Computed values

GGA-PBEsol gives SrNiRuB$_2$ [P4/nmm] a density of 5.92 g/cm³ and a states at Fermi level of 0.66 per eV per atom.
DFT-LDA gives Zn$_7$Ga$_6$ [R$\bar{3}$] a volume of 15.2 Å³ per atom.
r2SCAN meta-GGA gives K$_2$S$_2$O$_8$ [P$\bar{1}$] a volume of 15.1 Å³ per atom. When it is measured, the volume is 14.60 Å³/atom (diffraction).
r2SCAN+rVV10 predicts that Li$_2$CoCl$_4$ [Cmmm] has a volume of 18.5 Å³ per atom.
HSE06 hybrid DFT predicts that RbCrO$_2$ [R$\bar{3}$m] has a calculated least direct gap of 4.31 eV.
r2SCAN+rVV10 gives LiMnP [P4$_2$22] a formation energy of -0.73 eV per atom.
r2SCAN+rVV10 gives TlF$_2$ [C2/c] a volume of 17.4 Å³ per atom.
r2SCAN+U gives MgVSiO4 [Imma] a net magnetic moment of 0.00 μB per atom.
r2SCAN+D4 gives C4O2S4 [P21/c] a lattice energy of 93.3 kJ/mol and a lattice energy without the dispersion term of 42.1 kJ/mol.
PBEsol+DMFT at 600 K gives Ag$_2$CrO$_2$ [P$\bar{3}$m1] a magnetic ions' share of the states at the poorer edge of the gap by DMFT, taken as 0 if there is no gap or a wide band sets it of 0.0 % and a mean lasting moment of the Cr atoms by DMFT of 2.9 μB.
r2SCAN meta-GGA predicts that PbSc$_2$Se$_4$ [R$\bar{3}$m] has a density of 5.51 g/cm³, an energy above competing phases of 88 meV/atom and a cohesive energy of 4.51 eV/atom. In experiments on PbSc2Se4 (orthorhombic), the density is 5.9808 g/cm³ (calculated from X-ray cell).
r2SCAN+rVV10 predicts that Li$_3$FeF$_6$ [R$\bar{3}$] has a formation energy of -2.96 eV per atom.
r2SCAN meta-GGA gives CeHgF6 [#31] a density of 7.22 g/cm³, an energy above competing phases of -11 meV/atom and a cohesive energy of 4.32 eV/atom.
r2SCAN meta-GGA gives K$_2$NaIrF$_6$ [Fm$\bar{3}$m] a net magnetic moment of 0.00 μB per atom.
r2SCAN with independent particles and G0W0's gap, at 589 nm gives NaReO$_4$ [I4$_1$/a] (gap: G0W0, wavelength: 589, thickness: 500) a refractive index at 589 nm, if that lies below the direct gap of 1.88 and a birefringence at 589 nm, if that lies below the direct gap of 0.008.
r2SCAN meta-GGA gives Ar$_2$KVF$_6$ [Fm$\bar{3}$m] (non-spin-polarized) a formation energy of -2.46 eV per atom.